DFT results

Task: estimate the PBE+D3(BJ) result for a two-dimensional structure of Be3ZnSi4C4S4 (remark: doubtful).
Answer: ionization potential 4.33 eV

Task: estimate the r²SCAN+SOC result for Ga substituting for Zn in NiZnAl4 (space group I422) (1 in 4) (remark: doubtful: it includes the strain energy of another functional's geometry).
Answer: ΔE_sub 0.17 eV

Task: estimate the PW91 result for a (110) slab of monoclinic In2Si2O7 (space group C2/m) (thickness t = 5.2 Å).
Answer: electron affinity χ 5.18 eV

Q: What does PW91 give for a (010) slab of orthorhombic Ti2CrN3 (space group Immm) (thickness t = 4.2 Å)?
A: The density of states within about 0.2 eV of the Fermi energy is 0.421 states/eV per atom, the near-EF spin polarization is 2.78 % and the maximum local spin moment is 2.581 μB.

Q: What does MACE-MPA-0+D3(BJ) (machine-learned potential) give for a two-dimensional structure of monoclinic SnPtS4 (space group P2/m) (layer count 1)?
A: The energy of cleavage is 0.48 J/m².

Q: What does SevenNet-l3i5 (machine-learned potential) give for a substitutional silicon impurity at the antimony site (Si_Sb) in cubic Li2PtSb (space group F-43m) (1 out of 8)?
A: The ΔE_sub is -0.24 eV.

Task: estimate the MACE-MPA-0+D3(BJ) (machine-learned potential) result for monoclinic Hg2TeO4 (space group P2/c).
Answer: bulk modulus B 27 GPa

Q: What does MACE-MPA-0 (machine-learned potential) give for the (11-20) surface of CuPt-ordered GaAlAs2 (space group R3m) (8.1 Å film)?
A: The surface energy is 0.61 J/m².

Q: What does LDA give for rhombohedral CoPtPd4Ni2 (space group R3m)?
A: The density of states within about 0.4 eV of the Fermi energy is 1.419 states/eV per atom, the near-EF spin polarization is -42.76 % and the maximum local spin moment is 1.885 μB.

Q: What does PBEsol give for cubic LiZnP (space group F-43m)?
A: The cell volume per atom is 15.3 Å^3/atom.
In the lab, it shows a volume of 16.08 Å³/atom (diffraction).

Q: What does PBE give for In2Ga4As5N (space group Cm)?
A: The density of states within about 0.4 eV of the Fermi energy is 0.097 states/eV per atom.

Task: estimate the PBE result for breithauptite (NiSb) (space group P63/mmc).
Answer: density of states within about 0.4 eV of the Fermi energy 0.605 states/eV per atom

Task: estimate the GW (G₀W₀@PBE) result for rhombohedral Li2BiAsO6 (space group R3).
Answer: computed band gap 3.00 eV

Task: estimate the SevenNet-0 (machine-learned potential) result for a substitutional chlorine impurity at the oxygen site (Cl_O) (next to 2 Hf and 1 Sn) in orthorhombic HfSnO4 (space group Cmmm) (1 out of 16).
Answer: ΔE_sub 3.58 eV

Task: estimate the SevenNet-l3i5 (machine-learned potential) result for Ga substituting for Ti (site 2 of 3) in Ba2SrTi3O9 (space group P4mm) (1 in 6).
Answer: ΔE_sub 5.57 eV

Task: estimate the HSEsol result for WV3O8 (space group Pmm2).
Answer: maximum local spin moment 1.626 μB

Q: What does PBE give for a thin film exposing the (0001) face of Ag (roughly 10 Å in thickness, outermost Ag sites occupied by Al)?
A: The density of states within about 0.2 eV of the Fermi energy is 0.362 states/eV per atom.

Task: estimate the HSE06@PBE result for NaAlF4 (space group Cmcm).
Answer: computed band gap 9.19 eV

Task: estimate the LDA result for ilmenite-type MgGeO3 (space group R-3).
Answer: Γ-point frequency of the computational cell's topmost phonon branch 706.2 cm⁻¹

Q: What does HSE06 give for monoclinic TiVO4 (space group Pc)?
A: The maximum local spin moment is 0.786 μB.

Q: What does PBE give for rhombohedral SnGeSb2 (space group R3m) (remark: doubtful)?
A: The density of states within about 0.4 eV of the Fermi energy is 0.393 states/eV per atom.

Task: estimate the PBEsol result for CsLaS2 (space group R-3m).
Answer: bulk modulus B 40 GPa

Q: What does PBE give for a (110) slab of cubic Li2MgTl (space group Fm-3m) (thickness t = 7.1 Å)?
A: The density of states within about 0.2 eV of the Fermi energy is 0.372 states/eV per atom.

Q: What does MACE-MPA-0 (machine-learned potential) give for a (001) slab of Rh (thickness t = 7.7 Å)?
A: The surface energy is 2.33 J/m².